* orthorhombic La2Ni2In (Pbam), (041) slab, without spin polarization: DFT-r2SCAN surface energy 0.91 J/m²
* monoclinic Na2ZrS3 (C2/m): DFT-r2SCAN bulk modulus 47 GPa
* monoclinic Ta3O6N (Cm): HSE06 with spin-orbit coupling where it matters, over all directions mean electron effective mass 0.89 electron masses
* orthorhombic CaYBiSe4 (Pnma): r2SCAN+rVV10 binding energy of a hydrogen-like acceptor 37.3 meV, orbital radius of a hydrogen-like acceptor 8.3 Å, binding energy of a hydrogen-like donor 18.2 meV, orbital radius of a hydrogen-like donor 16.4 Å, static permittivity that screens a point charge 23.7
* PaTc2Ga (Fm-3m): DFT-r2SCAN volume 17.0 Å³ per atom
* orthorhombic Mg2InSbN4 (Pmn2_1), Cr incorporated on the Sb sublattice: the study of a defect in HSE06 (with r2SCAN's lattice and size correction) defect's donor level by HSE06, below the conduction-band bottom 0.79 eV, defect's deepest level by HSE06, from the nearer band edge 0.79 eV
* monoclinic Ga2Si2O7 (P2_1/c): G0W0@r2SCAN computed band gap by G0W0 7.15 eV
* tetragonal VTe4 (P4/mcc), N at an interstitial site: r2SCAN+rVV10 binding energy of one added N atom -1.65 eV, volume that one added N atom takes up 1.9 Å³, change of the cell's net moment with one N atom added 1.06 μB
* CsTbZnSe3 (Cmcm), atoms: as cut: G0W0@r2SCAN (remark: 4f levels left out) computed band gap by G0W0 3.79 eV
* monoclinic V2O3: DFT-r2SCAN density 5.02 g/cm³, energy above competing phases -38 meV/atom, cohesive energy 6.23 eV/atom, states at Fermi level 0.44 per eV per atom [experiment: cohesive energy 6.1761 eV per atom (monoclinic, 0 K); V2O3 (rhombohedral, R-3c): density 4.843 g/cm³ (298 K)]
* rhombohedral Hf2VAl3 (R-3m): DFT-r2SCAN elongation of the equilibrium shape 1.08, flatness of the equilibrium shape 1, mean surface energy of the equilibrium shape 2.08 J/m², formation energy of a 5 nm particle -0.209 eV per atom, sphericity of the equilibrium shape 0.97
* Gd2RuGa4Sn2 (I4/mmm), (001) surface: DFT-r2SCAN adsorption energy of H by r2SCAN 0.37 eV, adsorption energy of CO by r2SCAN -0.602 eV, adsorption energy of H less that of CO by r2SCAN 0.97 eV
* orthorhombic NaP (P2_12_12_1): DFT-r2SCAN density 2.11 g/cm³, cohesive energy 2.74 eV/atom
* rock-salt LaSb (Fm-3m), (100) surface, slab: large: BEEF-vdW, on RPBE's structures adsorption energy of O by BEEF-vdW -0.63 eV
* orthorhombic Mg3ZnS4 (Pmn2_1): DFT-r2SCAN bulk modulus 64 GPa
* rhombohedral Ta6Nb (R-3): r2SCAN+rVV10 bulk modulus 202 GPa
* monoclinic Cu16In7BO32 (C2): r2SCAN+U shear modulus 56 GPa, Young's modulus 150 GPa
* orthorhombic CrB, without spin polarization: DFT-r2SCAN volume 8.2 Å³ per atom [experiment: CrB (Cmcm): volume 8.55 Å³/atom (diffraction)]
* fluorite-type NiSi2: DFT-r2SCAN shear modulus 58 GPa, Young's modulus 156 GPa
* orthorhombic Th2Al2C3 (Pnnm), (031) slab: the study of adsorption in HSE06+D4 (starting from r2SCAN's structures) (remark: at this coverage) adsorption energy of H by HSE06+D4 -0.48 eV
* tetragonal PbThN (P4/nmm), (102) slab: DFT-r2SCAN work function 3.30 eV
* orthorhombic HgZn4Se4S (Imm2): DFT-r2SCAN binding energy of a hydrogen-like donor 12.9 meV, orbital radius of a hydrogen-like donor 48.9 Å, static permittivity that screens a point charge 11.4
* cubic V (Pm-3n), (100) slab: DFT-r2SCAN adsorption energy of whole H2O in r2SCAN -1.02 eV
* Sr3Rh2O7 (Ccce), neutral O vacancy: DFT-r2SCAN change of the net moment by a vacancy -2.02 μB
* MgZnSe2 (P-4m2): r2SCAN+rVV10 computed band gap 2.42 eV
* tetragonal Cd3BeS4 (I-42m), (102) slab: DFT-r2SCAN surface energy 0.48 J/m²
* cubic Ta2TcOs (Fm-3m), (110) slab: DFT-r2SCAN work function 4.72 eV
* hexagonal Laves phase TiFe2: DFT-r2SCAN energy of the cheapest swap of two unlike atoms 1.16 eV
* hexagonal ThGa2 (P6/mmm): r2SCAN+rVV10 density 9.37 g/cm³, energy above competing phases 6 meV/atom, cohesive energy 4.88 eV/atom, states at Fermi level 0.19 per eV per atom
* MnP-type NiSi, H at an interstitial site: revTPSS binding energy of one added H atom -1.17 eV, volume that one added H atom takes up 4.2 Å³, change of the cell's net moment with one H atom added 0.00 μB
* orthorhombic BiInO3 (Pna2_1): r2SCAN, at 300 K with vibrations volume at 300 K with vibrations by r2SCAN 14.30 Å³ per atom [experiment: volume 13.99 Å³/atom (diffraction)]
* YSc3O6 (Ibca): DFT-HSE06 computed band gap 5.77 eV